Calculated properties

r2SCAN meta-GGA predicts that AuGa3Y (space group I4mm) has an imaginary dielectric function ε2 (interband only) at 0.5 eV of 8.8, an imaginary dielectric function ε2 (interband only) at 0.75 eV of 36, an imaginary dielectric function ε2 (interband only) at 1 eV of 52, an imaginary dielectric function ε2 (interband only) at 1.25 eV of 27, an imaginary dielectric function ε2 (interband only) at 1.5 eV of 38 and an imaginary dielectric function ε2 (interband only) at 2 eV of 32.
r²SCAN+rVV10 predicts that the 119Sn Mössbauer spectrum of InSnF3 (space group Cmcm) has a Sn Mössbauer shift δ (w.r.t. CaSnO3 or SnO2) of 2.93 mm/s, a Mössbauer quadrupole splitting of tin of 2.07 mm/s, a principal EFG component Vzz at the Sn site of -25.0 ×10²¹ V/m² and a Sn-site field-gradient asymmetry parameter of 0.06.
r2SCAN meta-GGA predicts that the 99Ru Mössbauer spectrum of CaRu2Ga2C (space group P4/mmm) has a δ(Ru) relative to metallic Ru of -0.36 mm/s, a ruthenium nuclear quadrupole coupling e²Qq of -0.44 mm/s, a principal EFG component Vzz at the Ru site of -5.73 ×10²¹ V/m² and a Ru-site field-gradient asymmetry parameter of 0.26.
r2SCAN meta-GGA gives Rh2CrSn (space group P4/mmm) an unscreened Drude plasma energy of 3.71 eV, an energy of the lowest-lying plasmon of 14.20 eV, a LSPR quality factor −ε′/ε″ (λ = 633 nm) of 0.11, a percentage of solar radiation absorbed by an opaque slab of 42 %, a T_vis of a 10 nm film of 23 % and a hyperbolic bandwidth of 0.00 eV.
r2SCAN meta-GGA gives BLaN2 (space group R-3c) an electron effective mass for density of states calculations of 1.5 mₑ, a conduction band effective density of states Nc at 300 K of 4.8e+19 per cm³, an E_CB2 − E_CB1 of 0.00 eV, a hole mass of 1.3 mₑ, a hole DOS mass mdh of 2.8 mₑ and an effective density of states at the valence band edge at 300 K of 1.2e+20 per cm³.
r2SCAN meta-GGA predicts that FePd2Rh (space group P4mm) has an imaginary dielectric function ε2 (interband only) at 0.5 eV of 76, an imaginary dielectric function ε2 (interband only) at 0.75 eV of 68, an imaginary dielectric function ε2 (interband only) at 1 eV of 44, an imaginary dielectric function ε2 (interband only) at 1.25 eV of 35, an imaginary dielectric function ε2 (interband only) at 1.5 eV of 32 and an imaginary dielectric function ε2 (interband only) at 2 eV of 24.
r2SCAN meta-GGA gives HfSc6Zr5 (space group C2/m) a L* (CIELAB colour) of 77, a colour parameter a* of 4, a CIELAB b* (+ yellow, − blue) of 2 and a chroma C* of 5.
r²SCAN+U gives MnO(OH) (space group Pnma) a shear modulus G of 58.0 GPa, a modulus of elasticity of 145 GPa, a Poisson ratio of 0.25, a theoretical density of 4.12 g/cc, a modulus of hydrostatic compression of 90.2 GPa and an elastic anisotropy (universal index) of 0.78. In the lab, it shows a density of 4.144 g/cm³ (groutite) and a bulk modulus of 84 GPa (powder, energy-dispersive XRD in a multi-anvil press).
r2SCAN meta-GGA gives PdPtBi (space group C2/m) an occupation n_6p per Bi atom of 3.0 and a bismuth 6p band centre (filled states only, Fermi level at zero) of -3.95 eV.
r2SCAN meta-GGA predicts that Ga2MgPd4 (space group Cc) has a theoretical energy band gap of 0.00 eV.
r2SCAN meta-GGA predicts that Ag2CuF4 (space group C2/m) has a bulk modulus B of 69 GPa.
r2SCAN meta-GGA predicts that Ca13Nb3O36Si8 (space group P1) has a 11 component of the elastic stiffness tensor in Voigt notation of 200 GPa, a 12 component of the elastic stiffness tensor in Voigt notation of 69.7 GPa, a 13 component of the elastic stiffness tensor in Voigt notation of 57.0 GPa, a 22 component of the elastic stiffness tensor in Voigt notation of 182 GPa, a 23 component of the elastic stiffness tensor in Voigt notation of 71.8 GPa and a 33 component of the elastic stiffness tensor in Voigt notation of 149 GPa.
r2SCAN meta-GGA gives HfMgZn2 (space group P4/mmm) a 5d-projected local density of states at the Fermi level per eV per hafnium atom of 1.10 and a 3d-projected local density of states at the Fermi level per eV per zinc atom of 0.013.
r2SCAN meta-GGA gives Ge2Ni9Sc (space group P4/mmm) (remark: metallic, and in good metals electrons carry most of the heat) a Pugh's ratio B/G of 2.30, a P-wave velocity VP of 5.94 km s⁻¹, a transverse acoustic velocity of 3.12 km s⁻¹, a Debye-averaged speed of sound of 3.49 km s⁻¹, a Debye temperature of 460 K and a κ_min of 1.3 W/(m K).
r²SCAN+rVV10 shifted to the HSE06 gap predicts that AgCl6CsZn2 (space group C2/c) has a long-wavelength index of refraction of 1.74, an ion-clamped dielectric constant of 3.02, a real part of the complex refractive index at 589 nm of 1.77, a long-wavelength Δn of 0.032, a birefringence value (Δn) at λ = 589 nm of 0.035 and a constringence of 40.
r2SCAN meta-GGA gives Zr3NiIr2InGa2 (space group Amm2) a 4d-projected local density of states at the Fermi level per eV per zirconium atom of 0.46, a 3d-projected local density of states at the Fermi level per eV per nickel atom of 0.32, a 5d-projected local density of states at the Fermi level per eV per iridium atom of 0.46, a 5s-projected local density of states at the Fermi level per eV per indium atom of 0.015, a 5p-projected local density of states at the Fermi level per eV per indium atom of 0.33 and a 4s-projected local density of states at the Fermi level per eV per gallium atom of 0.017.